DFT results

Ge7Pb (Pmm2) by DFT-LDA -> softest optical mode frequency at q = 0 (negative if unstable) 46.38 cm-1
N2TaW (P3m1), (11-20) plane strained biaxially by +3% by DFT (PBE) -> cell volume per atom 12.8 Å3/atom
Cr2O3 (R-3c) by DFT-LDA -> calculated Eg^dir 1.404 eV [observed: Cr2O3 (corundum, R-3c): smallest direct gap 3.2 eV (film, 300 K, UV-Vis-IR absorption)]
SnReS2Se2 (P3m1) by PBE+D3(BJ) -> DOS within ~0.4 eV of EF 0.470 states/eV per atom
4H-carborundum, (0001) plane strained biaxially by -1% by DFT (PBEsol) -> calculated electronic band gap 2.03 eV [observed: unstrained SiC (4H, P63mc): band gap 3.27 eV]
FeB-type TiSi (Pnma), +1% uniaxial strain along [010] by PBE+rVV10L -> cell volume per atom 14.9 Å3/atom
MoRu9 (P-6m2), ε_biax = -1.5% in the (0001) plane, all other strains zero by GFN1-xTB (tight binding) -> total energy per atom referenced to zero strain 9.622 meV per atom, mean biaxial stress (tension positive) -7.885 GPa
AgBiLi6O6 (R-3m) by DFT (PBE) (remark: doubtful) -> direction-averaged optical dielectric constant 5.420, direction-averaged n(0) 2.328
greenockite (cadmium(II) sulfide) by CHGNet 0.3.0+D3(BJ) (machine-learned potential) -> cell volume per atom 25.3 Å3/atom [observed: volume 25.12 Å³/atom (diffraction)]
MgZnO2 (P-4m2), -3% biaxial strain in the (001) plane, other dimensions held by GW (G0W0@PBE) -> calculated electronic band gap 4.12 eV [observed: Mg0.5Zn0.5O (alloy): band gap 4.5 eV (film, metastable solid solution)]
rock-salt potassium fluoride by DFT-LDA -> cell volume per atom 17.1 Å3/atom [observed: volume 19.11 Å³/atom (diffraction)]
B2 GaNi by RPBE -> DOS within ~0.2 eV of EF 0.426 states/eV per atom, Fermi-surface average of vF 7.012 10⁵ m/s